First-principles data

Formula & Space group & System & Theory & Remark & Result & measured \\
\hline
uranium arsenide U3As4 & I-43d, #220 & - & PET-OMat-S (machine-learned potential) & - & bulk modulus K 97 GPa & bulk modulus = 121 GPa \\
cubic Mg2Ge & - & under uniaxial strain of +2% in the [001] direction & r2SCAN & - & volume per atom 21.7 Å3/atom & - \\
titanium molybdenum nitride Ti2MoN3 & Immm, #71 & - & PBEsol & - & formation enthalpy -1.44 eV/atom & - \\
CoIr2In3 & P-3m1 & - & HSEsol & - & calculated band-gap energy 0.00 eV & - \\
RbCrVCl6 & P-31c & - & PET-OMat-S (machine-learned potential) & - & bulk modulus K 19 GPa & - \\
Si5H10N2Te2 & C2/c, #15 & at 6 GPa & rVV10 & - & volume per atom 12.1 Å3/atom & - \\
manganese sulfide MnS2 & P63mc, #186 & (0001) biaxial strain, ε = -1.2% & r2SCAN+rVV10 & - & calculated band-gap energy 0.25 eV & unstrained MnS2 (Pa-3): band gap = 2.0 eV (approximate value quoted from Zhou et al.) \\
CS2 & Pnma, #62 & - & TASK & - & directionally averaged hole effective mass (harmonic mean) 2.541 mₑ & - \\
SnZnSSe & P3m1, #156 & - & HSE06 & - & calculated E_g (direct) 1.697 eV; directionally averaged hole effective mass (harmonic mean) 0.402 mₑ & - \\
Al4NP2As & P3m1, #156 & - & HSE06 & - & calculated E_g (direct) 0.510 eV & - \\
PbMg2S3 & P3m1 & - & HSE06 & - & a-axis lattice constant 4.073 Å; cell parameter along the c axis 10.97 Å; crystallographic density D_x 3.710 g/cm^3; average nearest-neighbor distance ⟨d_NN⟩ 2.514 Å & - \\
MgInSnBi & P4mm & - & BLYP & - & calculated band-gap energy 0.00 eV & - \\
Mg4Ge3Se5Te2 & R3m, #160 & - & SCAN & - & directionally averaged hole effective mass (harmonic mean) 0.608 mₑ & - \\
Rb2CdGeSe4 & I-4 & +3% shear strain between [100] and [001] & GW (G₀W₀@r2SCAN) & - & calculated E_g (direct) 3.000 eV & - \\
Ag4InGaAl2S8 & Amm2, #38 & - & HSE06 & - & calculated band-gap energy 2.09 eV & - \\
Fr2NiH4 & I4/mmm & at 1.5 GPa & PBEsol & - & strong-absorption onset (α = 10 μm⁻¹) 2.624 eV; power reflection coefficient at 589 nm 14.14 %; 589 nm refractive index 2.165; imaginary part of the refractive index at 589 nm 0.264; 193 nm refractive index 1.941; imaginary part of the refractive index at 193 nm 0.855 & - \\
Mg3Zr4Al intermetallic & P4/mmm, #123 & - & MS-B86bl & - & electronic DOS in a window of about ±0.2 eV centered on the Fermi energy 0.704 states/eV per atom & - \\
rubidium calcium lead bromide Rb2CaPbBr6 & Fm-3m, #225 & lattice parameters set to Cs2CaPbBr6 values & B3LYP & - & calculated band-gap energy 4.98 eV & - \\
C20H16Br2 & P-1, #2 & (001) biaxial strain, ε = -1.5% & r2SCAN+rVV10 & - & calculated band-gap energy 3.18 eV & - \\
SrMg3PbN4 & Cm & -1.5% uniaxial strain along [001] & r2SCAN & - & d_max from N to its first coordination shell 2.292 Å; mean ε_trans 0.384 % & - \\
tin platinum telluride SnPtTe4 & Imma, #74 & - & PET-OMat-S (machine-learned potential) & - & volume per atom 32.4 Å3/atom & - \\
vanadium tungsten silicide VW2Si6 & Immm, #71 & under uniaxial strain of +0.8% in the [100] direction & r2SCAN & - & a-axis lattice constant 3.214 Å; unit-cell edge length b 7.780 Å; cell parameter along the c axis 9.501 Å; crystallographic density D_x 8.207 g/cm^3; average nearest-neighbor distance ⟨d_NN⟩ 2.563 Å; d_min(V–first shell) 2.568 Å & - \\
DyPdCu3Au & R3m & - & MACE-MPA-0 (machine-learned potential) & - & Hill-averaged shear modulus G_H 37.55 GPa; Hill-averaged Young's modulus 100.8 GPa; single-crystal elastic constant C11 154.0 GPa; single-crystal elastic constant C12 85.33 GPa; single-crystal elastic constant C13 80.92 GPa; single-crystal elastic constant C33 153.2 GPa & - \\
platinum zinc germanide PtZn2Ge & P63/mmc, #194 & under biaxial strain of +3% in the (0001) plane, other dimensions fixed & MGGAC & - & electronic DOS in a window of about ±0.2 eV centered on the Fermi energy 0.167 states/eV per atom & - \\
Si3Ge4 & C2/m, #12 & at 2 GPa & GFN1-xTB (tight binding) & doubtful & effective mass of electrons 0.32 mₑ & - \\
AgPtCu2 intermetallic & P2/c, #13 & (001) biaxial strain, ε = +1% & PET-MAD-S 1.6 (machine-learned potential) & - & volume per atom 14.3 Å3/atom & - \\
FeCo4In5 & P4/mmm & - & SevenNet-l3i5 (machine-learned potential) & - & bulk modulus K 141 GPa & - \\
ScHI2 & R3m, #160 & - & M11-L & - & effective mass of electrons 1.40 mₑ & - \\
BeAg2GeTe3S & P1, #1 & - & r2SCAN & - & directionally averaged hole effective mass (harmonic mean) 0.238 mₑ; median optical transition energy 3.798 eV & - \\
Sr3NiN2O & P4/mmm, #123 & lattice parameters set to Ba3NiN2O values & LDA & - & magnetization M 0.25 μB/atom & - \\
beryllium calcium oxide BeCaO2 & I-42d, #122 & - & PET-OMat-S (machine-learned potential) & - & minimum optical phonon frequency ω_min at the Γ point (imaginary modes negative) 148.3 cm^-1 & - \\
Pd2CuSn intermetallic & P4/mmm, #123 & lattice parameters set to Pd2AgSn values & PBEsol & without LO-TO splitting & ω_max(Γ) 175 cm^-1 & - \\